Computed values

| formula | symmetry | system | theory | calculated band gap [eV] | observed |
|---|---|---|---|---|---|
| ordered Sn1.5Ge1.5N4 | P-6 | (0001) in-plane biaxial strain of +1% | r2SCAN | 0.82 | - |
| Al6 N1 P3 Sb2 | P3m1 | at a pressure of 3 GPa | r2SCAN | 0.00 | - |
| Ge1 O6 Si2 | C222 | ε_biax = +1.6% in the (001) plane, all other strains zero | HSE06@PBE | 6.40 | - |
| Ba2 O6 Ti1 Zr1 | Fm-3m | uniaxial ε_[110] = -1.5%, ε⊥ = 0 | rev-vdW-DF2 | 2.40 | unstrained Ba2 O6 Ti1 Zr1 (alloy, Pm-3m): band gap 3.3 eV (diffuse reflectance) |
| Cu2ZnSnSTe3 | P1 | -3.6% uniaxial strain along [001], other dimensions held | PBEsol | 0.00 | - |
| Al1 As2 Ga2 P1 | P3m1 | (0001) in-plane biaxial strain of -1% | LDA | 0.72 | - |
| Hf1 Si4 Ta2 V1 | Pmm2 | - | rev-vdW-DF2 | 0.00 | - |
| tetragonal BiOI | P4/nmm | - | r2SCAN | 1.97 | band gap 1.89 eV |
| O2 Pb1 Sn1 | R3m | - | PBE | 1.12 | - |
| Ba1 O6 Pb1 Sn1 Ti1 | F-43m | uniaxial ε_[001] = +2.4%, ε⊥ = 0 | HSEsol | 4.00 | - |
| Ge2 S1 Se7 Sn2 | Cm | under uniaxial strain of +1% in the [001] direction | PBE+D3(BJ) | 0.00 | - |
| MoReSTe3 | P3m1 | - | r²SCAN+rVV10 | 0.00 | - |
| Cu2 I1 N2 Sc1 | I-4m2 | - | BLYP | 0.00 | - |
| Al1 As1 In1 P1 | Pmm2 | (001) in-plane biaxial strain of +2.4% | PBE0 | 2.18 | - |
| As1 O6 Sb1 Tl6 | Cm | at a pressure of 2 GPa | HSE06@PBE | 1.91 | - |
| SnO (tin(II) oxide) | - | 2D sheet, +3% uniaxial strain along the shortest lattice vector, other dimensions fixed | HSE06@PBE | 3.93 | - |
| C2 Si1 Ta1 | Pm | under uniaxial strain of -2.25% in the [001] direction | SCAN | 0.00 | - |
| NaSbHf2O6 | I-42m | - | PBE | 1.89 | - |
| In2GaN3 | P3m1 | +1.5% shear strain between [1-100] and [0001] | PBE0@PBE | 1.73 | - |
| YAlO3 (yttrium monoaluminate) | R-3c | (0001) in-plane biaxial strain of -1% | PBE | 5.12 | - |
| Sc2Ag5Al | R-3m | on the lattice of La2Ag5Al | PBE | 0.00 | - |
| wurtzite magnesium monoxide | P63mc | - | r2SCAN | 4.09 | MgO (rock salt, Fm-3m): band gap 7.7 eV |
| Ge2 N8 Si3 Sn1 | Pm | - | r2SCAN | 3.03 | - |
| Ge1 O8 Si1 Ta1 Y1 | I-4m2 | - | r2SCAN | 3.90 | - |
| Mo1 Se2 Te2 Zr1 | Cm | under uniaxial strain of +1% in the [001] direction | PBEsol | 0.00 | - |
| ordered Ge1.5Si1.5N4 | Imm2 | (001) in-plane biaxial strain of -2% | PBEsol | 1.94 | - |
| ordered InP0.625As0.375 | Pm | - | PBEsol | 0.00 | - |
| 6H-carborundum | P63mc | (0001) in-plane biaxial strain of -2% | HSE06@PBE | 2.82 | unstrained SiC (6H, P63mc): band gap 2.86 eV (300 K) |
| ordered Sn0.25Si0.75O2 | C2 | at a pressure of 9 GPa | LDA | 3.18 | - |
| Br1 Cl2 Rb3 | P-6m2 | - | HSE06@PBE | 5.35 | - |
| HfSSe | C2/m | +0.75% shear strain between [010] and [001] | HSE06@PBE | 1.17 | - |
| HfSe2 (hafnium(IV) selenide) | - | 2D sheet | LDA | 0.33 | - |